Within r2SCAN, Pb3ZrTi2O9 (Pmm2) is found to have an a-axis length of 3.978 Å, a unit-cell edge length b of 11.83 Å, a unit-cell parameter c of 4.324 Å, a ρ_calc of 7.774 g/cc, a mean nearest-neighbour (NN) spacing of 2.024 Å and a d_min(Ti–first shell) of 1.761 Å.

rhombohedral CuAuO₂ (R3̄m, rhombohedral) (under 6 GPa pressure) was studied in PBE, where its a-axis length equals 2.987 Å, its unit-cell parameter c equals 18.23 Å, its ρ_calc equals 10.34 g/cc, its mean nearest-neighbour (NN) spacing equals 2.008 Å, its d_min(O–first shell) equals 2.007 Å and its distance from oxygen to the furthest atom in its first coordination sphere equals 2.011 Å.

stannite Cu2CdSnSe4 (I-42m) was studied in PBEsol, where its a-axis length equals 5.813 Å, its unit-cell parameter c equals 11.41 Å, its ρ_calc equals 5.808 g/cc and its mean nearest-neighbour (NN) spacing equals 2.451 Å. In experiments on it, a = 5.832 Å (tetragonal) and the density is 5.75 g/cm³ (tetragonal, experimental density).

Within PBE, Be3AlPBi2 (P-6m2) (at 4 GPa) is found to have an a-axis length of 3.742 Å, a unit-cell parameter c of 10.94 Å, a ρ_calc of 6.297 g/cc, a mean nearest-neighbour (NN) spacing of 2.348 Å, a d_min(P–first shell) of 2.072 Å and a distance from phosphorus to the furthest atom in its first coordination sphere of 2.160 Å.

AgP2 (P21/c) (+2% biaxial strain in the (001) plane) was studied in PBEsol, where its a-axis length equals 6.263 Å, its unit-cell edge length b equals 5.121 Å, its unit-cell parameter c equals 7.665 Å, its ρ_calc equals 5.061 g/cc, its mean nearest-neighbour (NN) spacing equals 2.293 Å and its d_min(Ag–first shell) equals 2.474 Å. Experimentally, AgP2 (P21/c) has a = 6.217, b = 5.059, c = 7.806 Å (on the paper's own axes). Experimentally, unstrained AgP2 (P21/c) has a density of 5.01 g/cm³.

Fe3CoNi8 (Pmmm) (-2.4% biaxial strain in the (001) plane) was studied in PBEsol, where its a-axis length equals 3.390 Å, its unit-cell edge length b equals 3.429 Å, its unit-cell parameter c equals 10.70 Å, its ρ_calc equals 9.294 g/cc, its mean nearest-neighbour (NN) spacing equals 2.411 Å and its d_min(Co–first shell) equals 2.411 Å.

zinc-blende boron arsenide (under 4 GPa pressure) was studied in PBE, where its a-axis length equals 4.770 Å, its ρ_calc equals 5.247 g/cc, its mean nearest-neighbour (NN) spacing equals 2.065 Å and its average nearest-neighbor distance at the 4-coordinate B site equals 2.065 Å. In the lab, BAs (F-43m) at ambient pressure shows a density of 5.22 g/cm³. In the lab, BAs (cubic, F-43m) at ambient pressure shows a = 4.777 Å (298 K).

Within PBE, orthorhombic Pd₃Zn₃Al₂ (Pmm2, orthorhombic) (under 9 GPa pressure) is found to have an a-axis length of 4.185 Å, a unit-cell edge length b of 5.535 Å, a unit-cell parameter c of 4.791 Å, a ρ_calc of 8.521 g/cc, a mean nearest-neighbour (NN) spacing of 2.627 Å and a d_min(Pd–first shell) of 2.625 Å.

monoclinic TaSbO₅ (P2/m, monoclinic) (+2.4% equibiaxial strain in (001)) was studied in PBE, where its a-axis length equals 6.986 Å, its unit-cell edge length b equals 3.951 Å, its unit-cell parameter c equals 7.733 Å, its ρ_calc equals 6.274 g/cc, its mean nearest-neighbour (NN) spacing equals 1.962 Å and its d_min(O–first shell) equals 1.908 Å.

Within PBE, monoclinic ordered Mg₅Al₁.₅In₀.₅ (Cm, monoclinic) is found to have an a-axis length of 15.53 Å, a unit-cell edge length b of 6.110 Å, a unit-cell parameter c of 7.268 Å, a ρ_calc of 2.371 g/cc, a mean nearest-neighbour (NN) spacing of 2.900 Å and a β (conventional cell) of 117.0 degrees.

Within PBE+D3(BJ), IrPtS2Te2 (Cm) (-0.75% biaxial strain in the (001) plane) is found to have an a-axis length of 11.61 Å, a unit-cell edge length b of 3.746 Å, a unit-cell parameter c of 6.594 Å, a ρ_calc of 9.860 g/cc, a mean nearest-neighbour (NN) spacing of 2.495 Å and a d_min(Te–first shell) of 2.591 Å.

Sr2TiSnO6 (I4/m) was studied in PBEsol, where its a-axis length equals 5.585 Å, its unit-cell parameter c equals 8.030 Å, its ρ_calc equals 5.806 g/cc, its mean nearest-neighbour (NN) spacing equals 2.092 Å, its d_min(Sn–first shell) equals 2.053 Å and its distance from tin to the furthest atom in its first coordination sphere equals 2.057 Å.

Within PBEsol, TiVMnFe (P4mm) (at 10 GPa) is found to have an a-axis length of 2.843 Å, a unit-cell parameter c of 5.710 Å, a ρ_calc of 7.540 g/cc, a mean nearest-neighbour (NN) spacing of 2.446 Å, a d_min(Fe–first shell) of 2.456 Å and a distance from iron to the furthest atom in its first coordination sphere of 2.955 Å.

Within PBE, tetragonal Mn₃Ni₉Ga₄ (P4/mmm, tetragonal) (+1.6% equibiaxial strain in (001)) is found to have an a-axis length of 5.457 Å, a unit-cell parameter c of 6.524 Å, a ρ_calc of 8.308 g/cc, a mean nearest-neighbour (NN) spacing of 2.515 Å, a d_min(Ga–first shell) of 2.513 Å and a distance from gallium to the furthest atom in its first coordination sphere of 2.729 Å.

tetragonal ordered Cd₀.₅Hg₀.₅Se (P4̄m2, tetragonal) was studied in PBEsol, where its a-axis length equals 4.331 Å, its unit-cell parameter c equals 6.105 Å, its ρ_calc equals 6.829 g/cc and its mean nearest-neighbour (NN) spacing equals 2.644 Å.

rhombohedral ordered Si₀.₇₅Ge₀.₂₅O₂ (R3̄, rhombohedral) was studied in PBEsol, where its a-axis length equals 6.467 Å, its unit-cell parameter c equals 7.642 Å, its ρ_calc equals 5.127 g/cc, its mean nearest-neighbour (NN) spacing equals 1.811 Å, its d_min(Si–first shell) equals 1.784 Å and its distance from silicon to the furthest atom in its first coordination sphere equals 1.867 Å.